First-principles data

Formula & Space group & Case & Functional & Remark & Result & experiment \\
\hline
cubic Fe$_3$N$_4$ & #227 & - & HSEsol & - & calculated band gap 0.00 eV & - \\
Mo3ReS5Se3 & No. 156 & - & PBE & - & average DOS within approximately ±0.4 eV of the Fermi level 0.245 states/eV per atom; spin polarization ratio near the Fermi energy 16.19 %; maximum site-projected spin moment 0.339 μ_B & - \\
epsilon-ZrH2 & I4/mmm & - & r2SCAN & - & θ$_D$ from the mean sound velocity 354.6 K & - \\
cubic Cs$_3$Sb & - & biaxially strained by +2.4% in the (110) plane & PBEsol+D3(BJ) & - & calculated direct gap E$_g$,dir 1.080 eV & unstrained Cs3Sb (alloy, Fd-3m): band gap = 1.6 eV (300 K) \\
cubic AgCuCoSn & #216 & 2.5 GPa & PBEsol & - & lattice parameter a 6.134 Å; mass per unit volume 10.04 g cm⁻³; average nearest-neighbor distance 2.656 Å; shortest center-to-vertex distance in the Ag coordination polyhedron 2.656 Å; maximum distance from Ag to its first-shell neighbors 2.656 Å; change in cell volume -1.735 % & - \\
hexagonal Ti$_3$B$_2$Si & #194 & biaxially strained by -1.6% in the (0001) plane & r2SCAN & - & average DOS within approximately ±0.4 eV of the Fermi level 0.501 states/eV per atom & - \\
monoclinic ordered Sc$_{0.875}$In$_{0.125}$N & #12 & - & PBE & - & formation energy -1.60 eV per atom & - \\
natrite (Na$_2$CO$_3$) & - & biaxially strained by +2% in the (010) plane & r2SCAN & - & calculated direct gap E$_g$,dir 4.767 eV & - \\
orthorhombic HfGeO$_4$ & #65 & using the HfSiO$_4$ cell parameters & PBE & - & static k value 18.5 & - \\
tetragonal CdCu$_2$ & #139 & - & PBE & - & average DOS within approximately ±0.2 eV of the Fermi level 0.294 states/eV per atom; ⟨v$_F$⟩ 10.96 10⁵ m/s & - \\
monoclinic HfWO$_5$ & #8 & under biaxial strain of +1% in the (100) plane, other dimensions fixed & PBEsol & - & average nearest-neighbor distance 1.896 Å; shortest center-to-vertex distance in the W coordination polyhedron 1.777 Å; maximum distance from W to its first-shell neighbors 2.167 Å & - \\
trigonal GaAl$_2$N$_3$ & #156 & ordered P3m1 structure with 17% unlike-atom pairs & PBEsol & - & calculated direct gap E$_g$,dir 2.887 eV & GaAl2N3 (alloy, P63mc): band gap = 4.87 eV (film, optical transmittance and reflectance) \\
tetragonal NaLaTi$_2$O$_6$ & #121 & 2 GPa & PBEsol & - & atomic volume 11.3 Å³ per atom & - \\
rhombohedral HfWTi$_3$C$_5$ & #160 & - & PBE & - & average DOS within approximately ±0.2 eV of the Fermi level 0.237 states/eV per atom & - \\
cubic MnCoNi$_2$ & #216 & - & SevenNet-l3i5 (machine-learned potential) & - & lowest optical-branch frequency at the BZ center (negative for an imaginary mode) 161.1 1/cm & - \\
LuScGa6N8 & C2/m & - & r2SCAN & - & atomic volume 10.3 Å³ per atom & - \\
rhombohedral CdSnF$_6$ & #148 & biaxially strained by +3% in the (0001) plane & PET-MAD-S 1.6 (machine-learned potential) & doubtful: it relaxed to a cell whose proportions differ from the given one's by over 8% & atomic volume 15.5 Å³ per atom & unstrained CdSnF6 (R-3): volume = 15.06 Å³/atom (diffraction) \\
TbNi4Si & #65 & +0.5% biaxial strain parallel to (001) & PBE & - & lattice parameter a 5.101 Å; length of lattice vector b 8.216 Å; lattice parameter c 3.944 Å; mass per unit volume 8.474 g cm⁻³; average nearest-neighbor distance 2.455 Å; shortest center-to-vertex distance in the Si coordination polyhedron 2.360 Å & TbNi4Si (Cmmm): a = 5.058, b = 8.213, c = 3.948 Å (298 K, powder X-ray diffraction, on the paper's own axes) \\
Ta5Nb & P2/m & - & PBEsol & - & average DOS within approximately ±0.2 eV of the Fermi level 1.313 states/eV per atom & - \\
rhombohedral Cs$_4$TiGeCl$_{12}$ & #166 & - & r2SCAN & - & static k value 5.6 & - \\
monoclinic BiSbS$_3$ & #5 & - & GLLB-SC & - & hole effective mass (harmonic mean over directions) 0.685 m₀ & - \\
SrHfO3 & Pm-3m & on the lattice of SrTiO3 & PET-MAD-S 1.6 (machine-learned potential) & - & bulk elastic modulus 332 GPa & - \\
ZrO2 & P42/nmc & - & SevenNet-l3i5 (machine-learned potential) & - & atomic volume 11.7 Å³ per atom & volume = 11.13 Å³/atom (diffraction) \\
rocksalt PbTe & - & 3 GPa & r2SCAN & - & calculated band gap 0.89 eV & PbTe (Fm-3m) at ambient pressure: band gap = 0.32 eV (298 K) \\